First-principles data

HSE06 hybrid DFT predicts that monoclinic Sn₄AtI₇ (Cm, monoclinic) has a calculated band gap of 2.23 eV.
r2SCAN meta-GGA predicts that hexagonal SrAg₄Zn (P6̄m2, hexagonal) (under biaxial strain of +2% in the (0001) plane) (remark: doubtful) has a density of states within about 0.2 eV of the Fermi level of 0.409 states/eV per atom.
r2SCAN meta-GGA gives Fe2CoNi3 (P2/m) a calculated band gap of 0.00 eV.
SevenNet-0 (machine-learned potential) predicts that cubic ordered Nb₃Al₀.₅Ga₀.₅ (Pm3̄, cubic) has a volume of 17.6 Å³/atom.
HSE06 hybrid DFT predicts that rhombohedral NaCu₃Se₂ (R3̄m, rhombohedral) (same cell size and shape as NaCu₃Te₂) has a calculated smallest direct gap of 0.627 eV.
DFT (PBEsol) gives cubic PuGe₃ (Pm3̄m, cubic) (remark: not the ground state) a mean Fermi velocity of 2.103 10⁵ m/s, a spin polarisation near the Fermi level of 61.54 %, a shear modulus (Hill average) of 58.19 GPa, a Young's modulus (Hill average) of 144.5 GPa, an elastic constant C11 of 160.2 GPa and an elastic constant C12 of 59.80 GPa.
DFT (PBEsol) gives orthorhombic MgVO₃ (Cmcm, orthorhombic) (+2.4% biaxial (100) strain at constant perpendicular cell length) a net magnetic moment of 0.20 μB/atom.
SCAN predicts that tetragonal Ba₃Ga₂O₆ (I4/mmm, tetragonal) (at 5 GPa) has a hole mass (harmonic mean over directions) of 1.186 m_e.
MACE-MPA-0 (machine-learned potential) gives MnRu4Pb3 (I4/mmm) (-0.8% biaxial strain in the (001) plane) an energy relative to the unstrained cell of 1.633 meV/atom and a mean in-plane stress, positive in tension of -1.894 GPa.
r2SCAN+SOC predicts that Ta2Si (I4/mcm) (+1.6% uniaxial strain along [110]) has a density of states within about 0.2 eV of the Fermi level of 0.411 states/eV per atom, an energy relative to the unstrained cell of 4.314 meV/atom and a uniaxial stress, positive in tension of 5.372 GPa.
r2SCAN meta-GGA predicts that tetragonal Ta₃Cr₅ (P4/mmm, tetragonal) has a volume of 13.8 Å³/atom.
HSE06 hybrid DFT gives monoclinic La₄TiAsTe₂ (P2/m, monoclinic) a density of states within about 0.2 eV of the Fermi level of 0.419 states/eV per atom, a spin polarisation near the Fermi level of -24.62 % and a largest spin moment on one atom of 2.387 μB.
optB86b-vdW predicts that nevskite (BiSe) (under +1.5% shear between [112̄0] and [0001]) has a calculated band gap of 0.00 eV.
DFT-LDA gives monoclinic HfNbS₄ (C2/m, monoclinic) (remark: doubtful: it includes the strain energy of another functional's geometry) a formation energy of -1.41 eV/atom.
AM05 predicts that trigonal Au₄Ga₃Sb₃ (P3m1, trigonal) has a calculated band gap of 0.00 eV.
PET-OMat-S (machine-learned potential) predicts that Ni2VAl (Fm-3m) has a formation energy of -0.39 eV/atom.
MACE-MPA-0 (machine-learned potential) predicts that tetragonal HfSiO₄ (I4₁/amd, tetragonal) (uniaxial strain ∥ [001]: +0.5%) has a volume of 11.0 Å³/atom. When unstrained HfSiO4 (I41/amd) is measured, the volume is 10.73 Å³/atom (diffraction).
DFT (PBEsol) gives hexagonal In₂ZrC (P6₃/mmc, hexagonal) a bulk modulus of 102 GPa.
PBEsol+DMFT gives Nb4P5 (I4/m) a largest lasting moment of a d shell in the paramagnet of 0.083 μB, a largest instantaneous moment of a d shell of 1.721 μB and a mass enhancement of the quasiparticles of 1.093.
MACE-MPA-0 (machine-learned potential) predicts that hexagonal Cr₂GaN (P6₃/mmc, hexagonal) has a formation energy of -0.35 eV/atom.
PBEsol+D3 predicts that rhombohedral Mg₂Cd₂S₃Se (R3m, rhombohedral) (same cell size and shape as Mg₂Zn₂S₃Se) has a hole mass (harmonic mean over directions) of 0.473 m_e.
DFT-LDA predicts that rhombohedral ErOF has a largest spin moment on one atom of 2.853 μB.
PET-MAD-S 1.6 (machine-learned potential) predicts that tetragonal Pb₂SnSiSb₄ (I4̄, tetragonal) (at 3 GPa) has a volume of 26.7 Å³/atom.
PET-OMat-S (machine-learned potential) predicts that monoclinic HFeOSe (Pm, monoclinic) (under biaxial strain of -1% in the (010) plane) (remark: doubtful: it relaxed to a cell whose proportions differ from the given one's by over 8%) has a volume of 15.0 Å³/atom.
PET-MAD-S 1.6 (machine-learned potential) predicts that orthorhombic Hf₃GeN (Cmcm, orthorhombic) has a shear modulus (Hill average) of 108.7 GPa, a Young's modulus (Hill average) of 264.3 GPa, a Poisson's ratio (Hill average) of 0.216, a longitudinal speed of sound in a polycrystal of 4.834 km/s, a transverse speed of sound in a polycrystal of 2.909 km/s and an elastic Debye temperature of 379.4 K.
DFT-LDA gives orthorhombic MgZn₂S₃ (C222, orthorhombic) (remark: doubtful: it includes the strain energy of another functional's geometry) an energy relative to the I-4m2 order of 2.218 meV/atom.
r2SCAN meta-GGA gives hexagonal K₂PbSnO₄ (P6̄m2, hexagonal) a calculated band gap of 1.34 eV.
HSE06 hybrid DFT gives tetragonal TiFeN (P4/nmm, tetragonal) a lowest optical phonon at the zone centre (negative if imaginary) of 158.0 cm⁻¹.
r2SCAN+D3(BJ) gives triclinic C₁₀H₆Cl₂AuI₄N₂ (P1̄, triclinic) (under biaxial strain of -3% in the (001) plane) a longest distance from H to its first shell of neighbours of 1.081 Å and a strain normal to the (001) plane of 4.855 %.
optPBE-vdW gives tetragonal ScMnGe (I4/mmm, tetragonal) a net magnetic moment of 0.55 μB/atom.
DFT (PBEsol) predicts that B5AlP5As (P3m1) (+3% uniaxial strain along [11-20]) has a volume of 13.4 Å³/atom.
MACE-MPA-0+D3(BJ) (machine-learned potential) gives 1T-HfSe2 (P-3m1) (+3% uniaxial strain along [0001], other dimensions held) an energy relative to the unstrained cell of 1.823 meV/atom and a uniaxial stress, positive in tension of 0.696 GPa.